DFT results

Fe1 O6 Pb2 Ta1 in Pmna, #53 by GGA-PBEsol (remark: not the ground state) -> density 9.850 g cm⁻³, average nearest-neighbour interatomic distance 2.099 Å, unit-cell edge length a 5.574 Å, lattice parameter b 8.076 Å, unit-cell edge length c 5.596 Å
beta-NaS by PET-MAD-S 1.6 (machine-learned potential) -> volume 21.9 A^3/atom [measured: NaS (R-3m): volume = 26.23 Å³/atom (diffraction)]
Cu by PBE+rVV10L -> volume 11.8 A^3/atom [measured: volume = 11.50 Å³/atom (diffraction)]
Ga3P2As in Cm, Imm2 order by GFN1-xTB (tight binding) -> volume 22.9 A^3/atom
Cr1 N2 W1 in P-6m2, #187 by GGA-PBEsol -> unit-cell edge length a 2.793 Å, unit-cell edge length c 5.396 Å, density 12.02 g cm⁻³, average nearest-neighbour interatomic distance 2.090 Å
Al4 Nb3 Ru8 Ti1 in R-3m, #166, -1.2% (0001) biaxial strain by GGA-PBEsol -> (0001) out-of-plane strain 1.065 %
LiAgF2 in Cm, -1.6% uniaxial strain along [100] by GGA-PBEsol -> maximum first-shell F–neighbour separation r_max 2.064 Å, average lateral strain 0.728 %
rutile (TiO2), under +5.4% shear between [110] and [001] by WC (remark: doubtful) -> conduction-band effective mass 0.83 m_0 [measured: unstrained TiO2 (anatase, I41/amd): electron mass = 1 m_e (single crystal)]
epsilon-Ti2N in P42/mnm, -3% uniaxial strain along [100] by MACE-MPA-0 (machine-learned potential) -> strain energy per atom 8.007 meV per atom, uniaxial tensile stress (negative in compression) -6.954 GPa
Cd5 S3 Se1 Te1 in Imm2, #44 by SCAN (remark: doubtful) -> hole effective mass mh* harmonically averaged over directions 0.300 m_0
Co1 H3 Pb1 in Cmcm, #63, +2.4% (010) biaxial strain by rVV10 -> volume 12.2 A^3/atom
Li2GeWS6 in R3 by GGA-PBEsol -> density 4.085 g cm⁻³, average nearest-neighbour interatomic distance 2.323 Å, unit-cell edge length a 6.144 Å, unit-cell edge length c 17.26 Å, W-site bond length averaged over the 6 nearest neighbours 2.374 Å